Simulation summary

CrB [No. 63] by HSEsol -> average volume per atom 8.2 A^3/atom [expt.: volume = 8.55 Å³/atom (diffraction)]
CdSnP<sub>2</sub> chalcopyrite by vdW-DF-cx -> cell length a 5.906 Å, unit cell dimension c 11.580 Å [expt.: a = 5.9, c = 11.52 Å]
hcp Co by optB86b-vdW -> orientation-averaged shear modulus G 114 GPa, Young's modulus of a randomly oriented polycrystal 294 GPa, ν<sub>iso</sub> 0.289, C11 392 GPa, C12 183 GPa, C13 125 GPa [expt.: shear modulus = 75 GPa, Young's modulus = 207 GPa (hcp), Poisson's ratio = 0.31 (hexagonal), C11 = 307.1 GPa (hcp, single crystal, 298 K, adiabatic), C12 = 165 GPa (single crystal, 298 K), C13 = 103 GPa (single crystal, 298 K)]
B1 CaTe by optB86b-vdW -> average volume per atom 31.8 A^3/atom [expt.: volume = 31.93 Å³/atom (diffraction)]